DFT results

- InAlSi$_{2}$Se$_{6}$ (P1): r2SCAN+rVV10 ρ 4.30 g/cm^3, E$_{hull}$ (compound itself excluded from the hull) 48 meV per atom, crystal binding energy relative to isolated atoms 3.85 eV per atom
- vacancy-ordered double perovskite cesium hexachlorostannate(IV): GGA-PBE V/N 35 Å³ per atom [experiment: volume = 30.77 Å³/atom (diffraction)]
- LiCaBi (F$\bar{4}$3m): HSE06 hybrid DFT V/N 31 Å³ per atom
- NaB$_{2}$F$_{7}$ (C2/c): HSE06 hybrid DFT calculated direct band gap 10.46 eV
- LaOsIrSi (Cmcm): r2SCAN meta-GGA ΔH$_{f}$ -0.8 eV per atom
- HgMn$_{7}$O$_{12}$ (Im$\bar{3}$): r2SCAN meta-GGA ρ 6.44 g/cm^3, crystal binding energy relative to isolated atoms 4.73 eV per atom, DOS(E$_{F}$) 0.131 per eV per atom
- Na2TiV2O8 (C2/m): r2SCAN+rVV10 V/N 12 Å³ per atom
- KBaF3 (R3c): r2SCAN meta-GGA V/N 22 Å³ per atom
- Lu$_{4}$Y$_{2}$Os$_{9}$Al$_{3}$ (R$\bar{3}$m): r2SCAN meta-GGA V/N 18 Å³ per atom
- Ho$_{2}$ReIrB$_{4}$ (Pmn2$_{1}$): GGA-PBE modulus of rigidity (G) 124 GPa, elastic modulus 310 GPa
- Cs2Co2O5 (R-3m): HSE06 hybrid DFT calculated direct band gap 3.02 eV, ρ 4.39 g/cm^3
- LuBiO$_{3}$ (P2$_{1}$/m): r2SCANh ΔH$_{f}$ -2.5 eV per atom
- anti-Ruddlesden–Popper Ca4As2O (I4/mmm): r2SCAN meta-GGA ρ 3.42 g/cm^3, E$_{hull}$ (compound itself excluded from the hull) -69 meV per atom, crystal binding energy relative to isolated atoms 4.37 eV per atom
- TlAu(NO$_{2}$)$_{2}$ (P$\bar{1}$): r2SCAN meta-GGA ρ 6.35 g/cm^3, E$_{hull}$ (compound itself excluded from the hull) 128 meV per atom, crystal binding energy relative to isolated atoms 3.59 eV per atom
- anti-K2NiF4-type Ba$_{4}$Sb$_{2}$O: r2SCAN+rVV10 V/N 36 Å³ per atom [experiment: volume = 33.55 Å³/atom (diffraction)]
- KNaSn$_{4}$As$_{4}$ (P$\bar{6}$m2): r2SCAN meta-GGA magnetic moment per atom 0.0 μB/atom
- NaBaInAs$_{2}$ (I$\bar{4}$m2): HSEsol V/N 26 Å³ per atom
- Sr$_{2}$NiMoO$_{6}$ (strontium nickel molybdate) (Fm$\bar{3}$m): r2SCAN+U V/N 12 Å³ per atom [experiment: Sr2NiMoO6 (I4/m): volume = 12.16 Å³/atom (diffraction)]
- K$_{2}$HfI$_{6}$ (I4/m): r2SCAN meta-GGA high-frequency dielectric constant ε$_{∞}$ (r2SCAN) 4.09
- MgBeSiC2 (P3m1): HSE06 hybrid DFT calculated direct band gap 4.04 eV
- NaGaTe2 (#140), element: Na: a learned potential, harmonic, on a structure that the potential relaxed and DFT didn't lowest zone-center optical phonon frequency (MLIP, imaginary shown as negative) 70 cm⁻¹, highest zone-centre mode wavenumber from an ML force field neglecting LO/TO splitting 236 cm⁻¹, lowest phonon frequency at cell-doubling wavevectors from a machine-learning potential (negative if imaginary) 32 cm⁻¹, largest imaginary phonon frequency from a machine-learning potential (given as negative, 0 if none) 0 cm⁻¹, phonon ω$_{max}$ (MLIP) 244 cm⁻¹, mean phonon frequency ⟨ω⟩ (MLIP) 116 cm⁻¹
- YAcNb$_{2}$O$_{8}$ (C2): r2SCAN meta-GGA V/N 14 Å³ per atom
- Ca2Mn2CuAs3 (P63/mmc): r2SCAN meta-GGA calculated energy band gap 0.2 eV
- Cu$_{2}$FeTiS$_{4}$ (P$\bar{4}$m2): HSE06 hybrid DFT largest local moment 3.78 μ_B, magnetization 0.00 T